Computed values

With LDA, we obtain for Ge3TeSSe4 [P3m1] a volume of 21.5 Å^3/atom. Calculations on Ge2Te3 [P-31m] (uniaxial strain ∥ [0001]: +1.5%) with r²SCAN+rVV10 yield a volume of 29.9 Å^3/atom. Calculations on CaGa2 [P6/mmm] with HSE06 (remark: doubtful: it relaxed to a cell whose proportions differ from the given one's by over 8%) yield a volume of 23.3 Å^3/atom. Calculations on ordered CdS0.5Te0.5 [R3m] (R3m site ordering, fraction of unlike pairs = 50%) with SevenNet-l3i5 (machine-learned potential) yield a volume of 31.0 Å^3/atom. Calculations on NbV2Si [Ama2] with HISS+SOC yield a volume of 13.9 Å^3/atom. With PBEsol, we obtain for SrGa2 [P6/mmm] (uniaxial strain ∥ [1-100]: +3%) a volume of 25.5 Å^3/atom. Calculations on W4Ni3 [P6/mmm] with EAM (force field) yield a volume of 14.2 Å^3/atom. Calculations on ordered Mg1.5Zn0.5SnO3 [P4mm] (at p = 4.5 GPa) with MACE-MPA-0+D3(BJ) (machine-learned potential) yield a volume of 14.0 Å^3/atom. Calculations on Pb2NaCuS2F2 [P-4m2] with PBEsol yield a volume of 17.8 Å^3/atom. Calculations on Ti4FeAu3 [P4/mmm] with PBEsol yield a volume of 15.3 Å^3/atom. With r2SCAN, we obtain for SnSi2 [Pm] a volume of 24.6 Å^3/atom. Calculations on SnGe3 [P-4m2] with GFN1-xTB (tight binding) yield a volume of 26.1 Å^3/atom. With OFR2, we obtain for TiFeIr6 [P-6m2] (remark: not the ground state) a volume of 13.9 Å^3/atom. With PBEsol, we obtain for Ti8Ir [I4/mmm] (at p = 8 GPa) a volume of 15.0 Å^3/atom. With r2SCAN, we obtain for TaP [P-62m] a volume of 17.9 Å^3/atom. Calculations on cubic NaNbO3 (at p = 4 GPa) with r²SCAN+D3(BJ) yield a volume of 12.0 Å^3/atom. In the lab, NaNbO3 (Pm-3m) at ambient pressure shows a volume of 12.24 Å³/atom (diffraction). With SevenNet-l3i5 (machine-learned potential), we obtain for InPd6Te [P4/mmm] (uniaxial strain ∥ [110]: +1%) a volume of 16.9 Å^3/atom. Calculations on PbHg6Te7 [R3m] with r2SCAN yield a volume of 37.2 Å^3/atom. Calculations on CuMoO4 [P2/c] with r2SCAN yield a volume of 10.8 Å^3/atom. Experiment gives CuMoO4 (P-1) a volume of 11.13 Å³/atom (diffraction). Calculations on Ir7NiGe4 [C2/m] with SevenNet-l3i5 (machine-learned potential) yield a volume of 14.5 Å^3/atom. Calculations on SbAs3Se2Te4 [Pm] with r²SCAN+D3(BJ) yield a volume of 27.6 Å^3/atom. Calculations on W3Au [Pm-3n] (uniaxial strain ∥ [111]: -0.8%) with r2SCAN yield a volume of 16.0 Å^3/atom. With PET-OMAD-S (machine-learned potential), we obtain for K2PbCl4 [C2/m] (+0.8% (001) biaxial strain) a volume of 31.0 Å^3/atom. Calculations on Hf12Te3S [P1] with CHGNet 0.3.0 (machine-learned potential) yield a volume of 21.4 Å^3/atom.